## cubic CaIn5O8 (space group F-43m)
Meep, on r2SCAN results
wire-grid extinction ratio at 248 nm: 6.0 dB
wire-grid transmittance at 248 nm: 78 %

## Rh3Pb2S2 (space group R-3m)
DFT (r2SCAN) results
volume: 19.1 Å³/atom

## Mg2Ni2Sn (space group Immm)
DFT (r2SCAN) results
density: 5.73 g/cm³
energy above competing phases: 53 meV/atom
cohesive energy: 3.37 eV/atom
states at Fermi level: 0.42 per eV per atom

## Ca3Pt4Cd8 (space group Fm-3m)
DFT-PBEsol results
bulk modulus: 91 GPa

## NaCl-type CdS
DFT (r2SCAN) results
bulk modulus: 82 GPa
experiment: CdS (hexagonal, P63mc): bulk modulus = 59 GPa (293 K, polycrystal average from single-crystal data)

## W3Fe3C (space group Fd-3m), (100) surface
DFT (r2SCAN) results
surface energy: 3.25 J/m2

## BiScSe3 (space group P21/m)
strained cells' levels (r2SCAN, without spin-orbit coupling) results
electrons' deformation potential: 1.8 eV

## tetragonal Ti2Ag (space group I4/mmm)
DFT (r2SCAN) results
volume: 17.1 Å³/atom

## orthorhombic GdGaO3 (space group Pnma)
HSE06, on the structure from r2SCAN, of the electrons alone, at long wavelengths results
birefringence: 0.027
refractive index: 2.043

## tetragonal ZrRh2Au (space group P4/mmm)
DFT (r2SCAN) results
root-mean-square Fermi velocity: 3.97 10⁵ m/s
plasma frequency along a: 4.39 eV
plasma frequency along b: 4.39 eV
plasma frequency along c: 3.99 eV

## LiVO3 (space group R3c)
hybrid DFT (HSE06) results
calculated least direct gap: 4.08 eV
experiment: LiVO3 (C2/c): band gap = 3.1 eV (powder, 295 K, diffuse reflectance)

## cubic Pr3CdN (space group Pm-3m)
DFT (r2SCAN) results
bulk modulus: 72 GPa

## wurtzite MgTe (space group P63mc)
r2SCAN+rVV10 results
shear modulus: 13 GPa
Young's modulus: 34 GPa

## NbMoSe4 (space group P-6m2)
optB86b-vdW results
net magnetic moment: 0.00 μB/atom

## trigonal Lu3P2Se (space group P-3m1)
DFT (r2SCAN) results
density: 8.60 g/cm³
energy above competing phases: -8 meV/atom
cohesive energy: 5.61 eV/atom
states at Fermi level: 0.19 per eV per atom

## Hf3ZrO (space group Cm)
DFT (r2SCAN) results
volume: 18.6 Å³/atom

## orthorhombic Pd2Al (space group Pnma)
r2SCAN, from the optical spectrum results
plasma energy of the free electrons: 5.02 eV

## Tl2Sb3Te6 (space group R-3m)
r2SCAN+rVV10 results
shear modulus: 9 GPa
Young's modulus: 26 GPa

## β-LiGaO2
DFT (r2SCAN) results
electronic permittivity by r2SCAN: 3.11
experiment: electronic permittivity = 2.93 (along b, by spectroscopic ellipsometry)

## TiRuSi (space group Pnma)
r2SCAN+rVV10 results
volume: 14.3 Å³/atom
experiment: TiRuSi (Ima2): volume = 14.16 Å³/atom (diffraction)

## orthorhombic ZnSnN2(121) surface (space group Pna21)
DFT (r2SCAN) results
remark: may be polar
surface energy: 1.72 J/m2

## cubic Mn3Co20B6 (space group Fm-3m)
DFT (r2SCAN) results
volume: 9.8 Å³/atom

## ScHf2NbCo8 (space group R3m), (01-18) surface
DFT (r2SCAN) results
surface energy: 2.49 J/m2

## cubic Mg2Hg2OF6 (space group Fd-3m)
hybrid DFT (HSE06) results
calculated band gap: 2.87 eV